DFT results

Crystal & Space group & Method & Remark & Result & lab value \\
\hline
S5 Ta2 & Pbam & r²SCAN & - & crystallographic density Dx 4.689 g cm⁻³; average nearest-neighbor distance ⟨dNN⟩ 2.293 Å; unit-cell edge length a 6.048 Å; b-axis lattice constant 15.40 Å; length of lattice vector c 3.971 Å; minimum distance from Ta to any other atom 2.253 Å & - \\
Li13Ge5 & P-3m1 & r²SCAN & - & crystallographic density Dx 2.815 g cm⁻³; average nearest-neighbor distance ⟨dNN⟩ 2.587 Å; unit-cell edge length a 4.416 Å; length of lattice vector c 15.84 Å; average first-shell bond length around the Ge site 2.835 Å & - \\
Ge1 S1 & Cmcm & rVV10 & - & crystallographic density Dx 4.046 g cm⁻³; average nearest-neighbor distance ⟨dNN⟩ 2.405 Å; unit-cell edge length a 3.934 Å; b-axis lattice constant 11.07 Å; length of lattice vector c 3.948 Å; minimum distance from Ge to any other atom 2.405 Å & Ge1 S1 (amorphous): density = 3.31 g/cm³ (freshly precipitated powder) \\
NbPt3SSe7 & P3m1 & rev-vdW-DF2 & - & crystallographic density Dx 8.276 g cm⁻³; average nearest-neighbor distance ⟨dNN⟩ 2.533 Å; unit-cell edge length a 3.690 Å; length of lattice vector c 21.49 Å; mean distance d_avg of the 6 nearest atoms from the Nb site 2.602 Å & - \\
In & R3̄m & r²SCAN & - & crystallographic density Dx 7.078 g cm⁻³; unit-cell edge length a 3.607 Å; length of lattice vector c 7.171 Å; mean distance d_avg of the 6 nearest atoms from the In site 3.170 Å & In (face-centred tetragonal, I4/mmm): density = 7.3 g/cm³ (293.2 K) \\
Ge1 O6 Si1 Sn1 & P2 & PBE & - & crystallographic density Dx 3.297 g cm⁻³; average nearest-neighbor distance ⟨dNN⟩ 1.702 Å; unit-cell edge length a 5.397 Å; b-axis lattice constant 6.036 Å; length of lattice vector c 5.537 Å; angle between the a and c axes of the conventional cell 118.3 degrees & - \\
Al1 Cu1 Mo2 Se8 & P2 & r²SCAN & - & crystallographic density Dx 6.178 g cm⁻³; average nearest-neighbor distance ⟨dNN⟩ 2.447 Å; unit-cell edge length a 5.555 Å; b-axis lattice constant 7.211 Å; length of lattice vector c 6.140 Å; angle between the a and c axes of the conventional cell 92.52 degrees & - \\
C2 Ti1 Zr1 & P4/mmm & PBEsol & - & crystallographic density Dx 5.931 g cm⁻³; average nearest-neighbor distance ⟨dNN⟩ 2.245 Å; unit-cell edge length a 3.189 Å; length of lattice vector c 4.490 Å; mean distance d_avg of the 6 nearest atoms from the Ti site 2.252 Å & - \\
CdMgTe2 & P4/mmm & PBEsol & - & crystallographic density Dx 6.170 g cm⁻³; average nearest-neighbor distance ⟨dNN⟩ 2.973 Å; unit-cell edge length a 4.204 Å; length of lattice vector c 5.968 Å; mean distance d_avg of the 6 nearest atoms from the Mg site 2.976 Å & - \\
cubic perovskite SrMnO₃ & - & PBEsol & not the ground state & crystallographic density Dx 5.814 g cm⁻³; average nearest-neighbor distance ⟨dNN⟩ 2.052 Å; unit-cell edge length a 3.790 Å; mean distance d_avg of the 6 nearest atoms from the Mn site 1.895 Å & a = 3.799 Å (polycrystal, 95.8% dense, 170 K, X-ray diffraction) \\
Al2 In1 N8 Sb5 & I4̄m2 & PBEsol & - & crystallographic density Dx 5.968 g cm⁻³; average nearest-neighbor distance ⟨dNN⟩ 2.038 Å; unit-cell edge length a 7.060 Å; length of lattice vector c 9.933 Å; mean distance d_avg of the 4 nearest atoms from the Sb site 2.287 Å & - \\
VN & Fm-3m & PBEsol & - & crystallographic density Dx 6.383 g cm⁻³; average nearest-neighbor distance ⟨dNN⟩ 2.037 Å; unit-cell edge length a 4.073 Å; mean distance d_avg of the 6 nearest atoms from the V site 2.037 Å & density = 6.13 g/cm³ (rock-salt (B1), theoretical density from lattice constant), a = 4.129 Å (fcc) \\
δ′-NbN & - & r²SCAN & - & crystallographic density Dx 8.332 g cm⁻³; average nearest-neighbor distance ⟨dNN⟩ 2.210 Å; unit-cell edge length a 2.969 Å; length of lattice vector c 5.581 Å; mean distance d_avg of the 6 nearest atoms from the Nb site 2.210 Å & a = 2.968, c = 5.548 Å (hexagonal); NbN (cubic, Fm-3m): density = 8.47 g/cm³ (298 K) \\
ilmenite-type ZnSnO₃ & - & PBEsol & - & crystallographic density Dx 6.734 g cm⁻³; average nearest-neighbor distance ⟨dNN⟩ 2.031 Å; unit-cell edge length a 5.313 Å; length of lattice vector c 14.04 Å; mean distance d_avg of the 6 nearest atoms from the Zn site 2.158 Å & a = 5.284, c = 14.091 Å (powder, X-ray diffraction) \\
Cs1 I3 Ni1 & P6₃/mmc & r²SCAN & - & crystallographic density Dx 4.923 g cm⁻³; average nearest-neighbor distance ⟨dNN⟩ 3.032 Å; unit-cell edge length a 8.123 Å; length of lattice vector c 6.756 Å; mean distance d_avg of the 6 nearest atoms from the Ni site 2.773 Å & a = 7.947, c = 6.657 Å (100 K, diffraction) \\
spherocobaltite (CoCO₃) & - & PBEsol & - & crystallographic density Dx 4.393 g cm⁻³; average nearest-neighbor distance ⟨dNN⟩ 1.450 Å; unit-cell edge length a 4.621 Å; length of lattice vector c 14.59 Å; mean distance d_avg of the 6 nearest atoms from the Co site 2.071 Å & density = 4.13 g/cm³ (given as relative density), a = 4.658, c = 14.958 Å (calcite type (cobalticalcite), 299 K, X-ray diffraction) \\